Calculated properties

Au4CuGa (space group Cmmm) was studied in r2SCAN, where its density of states within about 0.2 eV of the Fermi level equals 0.286 states/eV per atom.
the BeAg2I4(101) surface (space group I-42m) (16.7 Å slab) was studied in PBEsol, where its ionization potential equals 5.93 eV.
Within r2SCAN, the ordered In0.2Ga0.8P0.8As0.2(11-20) surface (space group R3m) (7.9 Å slab) is found to have an ionization potential of 5.49 eV.
the NiCu(001) surface (space group I41/amd) (5.2 Å slab) was studied in HSE06, where its density of states within about 0.2 eV of the Fermi level equals 0.169 states/eV per atom, its spin polarisation near the Fermi level equals 36.59 % and its largest spin moment on one atom equals 0.960 μB.
ordered Cd0.5Zn0.5S0.125Se0.875 (space group P3m1) was studied in LC-ωPBE, where its calculated widest gap near the Fermi level equals 6.287 eV and its calculated gap between filled and empty levels equals 6.287 eV.
Within HSE06, Zn substituting for In (site 3 of 3) in In5P3As2 (space group C2) (1 in 20) (remark: doubtful: the k-mesh, or the interpolation on it, may be too coarse) is found to have a calculated widest gap near the Fermi level of 0.982 eV. In experiments on In5P3As2 (alloy, F-43m), the band gap is 0.93 eV (film, 4 K, photoluminescence).
Within HSEsol, a neutral vacant Ru site in Y3Ru2Al9 (space group Immm) (supercell size: 28 atoms) is found to have a density of states within about 0.4 eV of the Fermi level of 0.327 states/eV per atom.
Within r2SCAN+D3(BJ), Al2S2Se (space group C2/m) is found to have an electron effective mass of 0.58 m_e.
PdPt2Sb2 (space group R-3m) was studied in HSE06, where its calculated band gap equals 0.00 eV.
A (110) film of Zr2PdAl (about 11 Å thick, with In for the outermost Al) was studied in HISS, where its calculated band gap equals 0.00 eV.
Within PET-OMat-S (machine-learned potential), Si substituting for As (site 2 of 2) in Al5As4Sb (space group Cm) (1 in 12) is found to have a substitution energy of 1.63 eV.
Li-site Pb (site 2 of 3) in lithium orthoniobate (Li3NbO4) (space group P2/c) (on 1 of 12 sublattice sites) was studied in HSE06, where its calculated widest gap near the Fermi level equals 1.908 eV, its calculated gap between filled and empty levels equals 1.908 eV, its net spin moment of the cell equals 1 μB and its largest spin moment on one atom equals 0.512 μB.
Within HSE06, In5GaPAs5 (space group Cm) (remark: doubtful: it includes the strain energy of another functional's geometry) is found to have an energy of mixing from Ga6PAs5 and In6PAs5 in the Cm structure of 8.377 meV/atom.
Within r2SCAN+SOC, the Au3In4Sn2(100) surface (space group I-4m2) (7.0 Å slab) (remark: doubtful) is found to have a density of states within about 0.2 eV of the Fermi level of 0.478 states/eV per atom.
Within MS1, nickel monoboride (NiB) (space group Cmcm) is found to have a density of states within about 0.4 eV of the Fermi level of 0.289 states/eV per atom.
Within r2SCAN, TlCdSb (space group Pnma) is found to have a lattice constant a of 8.673 Å, a lattice constant b of 4.933 Å, a lattice constant c of 8.264 Å, a density of 8.239 g/cm³, a mean distance to the nearest neighbour of 3.072 Å and a shortest distance between two atoms of 2.894 Å. In experiments on it, a = 8.177, b = 4.885, c = 8.514 Å (diffraction, on the paper's own axes).